| Compound | Space group | Case | Functional | Remark | Result | measured |
|---|---|---|---|---|---|---|
| ordered Si0.125Ge0.875 | R3, no. 146 | - | AM05 | doubtful: it includes the strain energy of another functional's geometry | ΔE_mix vs. R-3 Ge and R-3 Si 7.640 meV per atom | - |
| GeSSeSn | Pmc21, no. 26 | - | DFT (PBEsol) | - | bulk elastic modulus 39 GPa | - |
| Pt2SSe3 | Cm | - | PBE+D3(BJ) | - | cell parameter a 11.56 Å; lattice parameter b 3.723 Å; lattice parameter c 6.444 Å | - |
| AuCu3-type In3Y | - | (111) surface plane, 8.1-Å-thick slab | PET-OMAD-S (machine-learned potential) | - | surface formation energy 0.8 J/m² | - |
| AgAlCo | I4mm, no. 107 | (100) surface plane, 5.8-Å-thick slab | DFT (PBE) | - | surface formation energy 1.6 J/m² | - |
| MoReS4 | C2/m, no. 12 | sheet, 2-layer slab | r²SCAN+D3(BJ) | - | mean density of states in a window of roughly ±0.2 eV centred on EF 0.479 states/eV per atom | - |
| Mg2Cu3Si | P63/mmc | (10-10) surface, 8.6 Å film | DFT (r2SCAN) | - | average nearest-neighbor distance 2.520 Å; separation of the film's two opposite outermost atomic planes 7.211 Å; smallest interatomic separation 2.345 Å | - |
| W2Mo | Fmmm | (001) surface, 13.5 Å film | DFT (PBE) | - | mean density of states in a window of roughly ±0.2 eV centred on EF 0.637 states/eV per atom | - |
| ordered Ge1.5Si1.5N4 | P-6, no. 174 | sulfur dopant on a nitrogen site (next to 1 Ge and 2 Si), 1-in-24 replacement | DFT (r2SCAN) | - | calculated maximum gap around the Fermi energy 2.496 eV; calculated energy gap between occupied and unoccupied states 0.000 eV | - |
| CsCl-type CoFe | - | - | DFT (PBE) | - | average volume per atom 12 Å³ per atom | volume 11.66 Å³/atom (diffraction) |
| FeGeIr2Ni4 | Pmmm, no. 47 | copper dopant on a nickel site, with 25% copper and -0.5% equibiaxial strain parallel to (100) in the ordered crystal's frame | DFT (PBE) | - | mean density of states in a window of roughly ±0.4 eV centred on EF 0.828 states/eV per atom; spin polarisation near the Fermi level -20.14 %; net magnetic moment of the simulation cell (spin only) 4.906 μB; highest spin moment of any atom 2.884 μB | - |
| ordered Sn0.2Si0.8C | R3m, no. 160 | neutral carbon vacancy (site 4 of 5), calculated in a cell of 30 atoms | DFT (PBE) | doubtful | net magnetic moment of the simulation cell (spin only) 0.125 μB; highest spin moment of any atom 0.014 μB | - |
| alpha-Al2O3 | R-3c, no. 167 | gallium dopant on an aluminum site, 1-in-16 replacement | DFT (r2SCAN) | - | cell parameter a 4.772 Å; lattice parameter c 13.02 Å; ⟨dNN⟩ (dopant site, 6-fold coordination) 1.977 Å; lattice volume change on a per-atom basis 0.914 % | - |
| ordered Sn0.25Ge0.75 | P3m1, no. 156 | aluminum dopant on a germanium site (site 3 of 9), 1-in-27 replacement | DFT (PBEsol) | - | energy of substitution 0.0 eV | - |
| MnP-type IrSi | Pnma | (001) surface, 9.5 Å film | revPBE | - | electron work function 4.7 eV | IrSi (Pnma): work function 5.08 eV (photoemission in UHV) |
| double perovskite Ba2MoNiO6 | - | - | DFT (PBE) | - | cell parameter a 8.105 Å | a = 8.041 Å (295 K, neutron powder diffraction) |